| crystal | symmetry | theory | V/N [Å3/atom] | observed |
|---|---|---|---|---|
| tetragonal Ge1 Mo1 Si1 | No. 107 | PET-MAD-S 1.6 (machine-learned potential) | 14.1 | - |
| tetragonal As1 In4 P2 Sb1 | No. 111 | PET-MAD-S 1.6 (machine-learned potential) | 28.5 | - |
| rutile MgF₂ | No. 136 | DFT (LDA) | 10.7 | volume = 10.87 Å³/atom (diffraction) |
| trigonal In8 S3 Se3 Te2 | No. 156 | MACE-MPA-0+D3(BJ) (machine-learned potential) | 30.2 | - |
| rhombohedral Cd2 Se1 Te3 Zn2 | No. 160 | DFT (LDA) | 28.6 | - |
| monoclinic Co4 Si4 Ti1 V2 Zr1 | No. 6 | DFT (PBE) | 13.0 | - |
| orthorhombic Mo1 Nb1 W2 | No. 35 | DFT (PBEsol) | 16.0 | - |
| cubic Si3 Sn5 | No. 215 | DFT (PBEsol) | 28.8 | - |